In2AlAs3 in P3m1, -3% uniaxial strain along [1-100] | GW (G0W0 from PBE) | calculated energy gap 0.66 eV
LiAg2Ge in Fm-3m | PW91 | calculated energy gap 0.00 eV
alpha-Sn in Fd-3m, -0.5% biaxial strain in the (001) plane | DFT-LDA | calculated energy gap 0.00 eV [experimental value: unstrained Sn (α, Fd-3m): band gap 0.0 eV (0 K)]
8H-ZnS, started as P63mc (form 1) | GGA-PBEsol | calculated energy gap 2.10 eV [experimental value: band gap 3.83 eV (8H)]
CdZn3O4 in P3m1, +3% uniaxial strain along [0001] | HSE06@PBE | calculated energy gap 1.64 eV [experimental value: CdZn3O4 (alloy, P63mc): band gap 2.46 eV (film, near-band-edge luminescence)]
AuBiH4 in Cmmm, at 4.5 GPa | optB88-vdW | calculated energy gap 0.00 eV
KRbMn2F6 in Fm-3m | HSE06 hybrid DFT | calculated energy gap 5.31 eV
AlB3N4 in Pmm2 | HSE06@PBE | calculated energy gap 4.07 eV